GW (G0W0 from r2SCAN) gives the (10-10) surface of ScAl5N6 (P31m) (9.6 Å film) a calculated lowest direct bandgap of 5.024 eV. r2SCAN predicts that NaMg2AlS4 (I-42m) has a calculated lowest direct bandgap of 4.120 eV. r2SCAN gives the (10-10) surface of GaBiTe2 (R-3m) (7.6 Å film) a calculated lowest direct bandgap of 0.557 eV. sX-LDA predicts that a (001) thin film of RbAgS3 (around 10 Å in thickness, indices relative to the ordered structure's axes) has a calculated lowest direct bandgap of 2.058 eV. HSE06 gives CoPTe (010) (Pca21) (17.4 Å slab) a calculated lowest direct bandgap of 1.308 eV. r2SCAN gives a (11-20) film of FrZnBi (about 9 Å thick) a calculated lowest direct bandgap of 0.898 eV. PBEsol predicts that Ba4Bi2S (010) (C2/m) (9.6 Å slab) (remark: doubtful: the gap is so narrow that the bands may be crossed or inverted) has a calculated lowest direct bandgap of 0.108 eV. HSEsol predicts that KLi2AcBi2 (P-3m1) has a calculated lowest direct bandgap of 1.282 eV. HSE12 predicts that the (101) surface of zinc silicate (Zn2SiO4) (I-42m) (12.1 Å slab) has a calculated lowest direct bandgap of 5.255 eV. Measurements on bulk Zn2SiO4 (willemite, R-3) find a band gap of 5.4 eV. TM gives the (010) surface of LuYO4 (Cm) (5.4 Å film) (remark: doubtful: the run may have ended in a false, metastable or unconverged electronic or spin state) a calculated lowest direct bandgap of 1.268 eV. rev-vdW-DF2 gives a sheet of PtSSe (P-3m1) (4 layers) (remark: doubtful: the gap is so narrow that the bands may be crossed or inverted) a calculated lowest direct bandgap of 0.709 eV. PBEsol predicts that a (110) film of Cs2RbScF6 (about 13 Å thick (on the ordered crystal's own axes), with Br for the outermost F) has a calculated lowest direct bandgap of 2.304 eV. LDA gives the (11-20) surface of GaAlAsSb (R3m) (6.3 Å film) a calculated lowest direct bandgap of 0.312 eV. r2SCAN predicts that the (100) surface of K2MgSnTe4 (I-42m) (8.6 Å film) has a calculated lowest direct bandgap of 1.813 eV. HISS predicts that ordered HgS0.5Se0.5 (110) (I-42d) (12.7 Å slab) has a calculated lowest direct bandgap of 1.349 eV. r2SCAN predicts that KAuTe2 (100) (P4/mbm) (16.1 Å slab) has a calculated lowest direct bandgap of 1.109 eV. HSEsol gives Y2ScAlN4 (010) (C2/m) (8.1 Å slab) a calculated lowest direct bandgap of 1.591 eV. HSE06 predicts that ordered Mg0.2Cd0.8Se (010) (Cm) (6.4 Å slab) has a calculated lowest direct bandgap of 2.552 eV. HSE12s predicts that the (010) surface of potassium ditungstate (K2W2O7) (P21/c) (20.6 Å slab) has a calculated lowest direct bandgap of 4.568 eV. HSE06 predicts that ScBiO4 (001) (P2/c) (8.0 Å slab) has a calculated lowest direct bandgap of 2.188 eV. HSE12 gives ZrSnS4 (100) (P21) (6.2 Å slab) a calculated lowest direct bandgap of 2.876 eV. r2SCAN+D3(BJ) gives a sheet of WMoS2Se2 (Pmc21) (1 layer) a calculated lowest direct bandgap of 1.717 eV. In experiments on WMoS2Se2 (alloy, P63/mmc), the optical gap is 1.74 eV (nanostructure, UV-Vis absorbance). r2SCAN+D3(BJ) gives an atomically thin sheet of HfSn2S4Se2 (C2/m) (layer count 1) a calculated lowest direct bandgap of 1.213 eV. HSE03 predicts that SnZnO2 (010) (Pm) (8.5 Å slab) has a calculated lowest direct bandgap of 1.863 eV. PBEsol predicts that RbAuSe (Cmcm) has a calculated lowest direct bandgap of 1.946 eV. HSE03 predicts that ordered Ga0.4Al0.6P (100) (C2) (4.3 Å slab) has a calculated lowest direct bandgap of 1.555 eV. HSE06+D3 predicts that tin disulfide (SnS2) (R-3m) has a calculated lowest direct bandgap of 2.633 eV and a harmonic average of the effective mass of holes over crystal directions of 0.806 m0. When SnS2 (CdI2 type, P-3m1) is measured, the smallest direct gap is 2.88 eV (single crystal, forbidden direct transitions, optical absorption). HSE03 predicts that Cd4ZnS3Se2 (Cm) has a calculated lowest direct bandgap of 1.641 eV. rev-vdW-DF2 predicts that a sheet of W2SeTe3 (P21/m) (2 layers) has a calculated lowest direct bandgap of 1.063 eV. r2SCAN+D3(BJ) gives an atomically thin sheet of Tl2O2ClBr (Pmm2) (layer count 1) a calculated lowest direct bandgap of 1.490 eV. HSE06+D3 predicts that an atomically thin sheet of Sb2SSeTe (Cm) (layer count 1) has a calculated lowest direct bandgap of 1.233 eV. HISS gives an atomically thin sheet of HfSeTe (Cm) (layer count 1) a calculated lowest direct bandgap of 0.784 eV.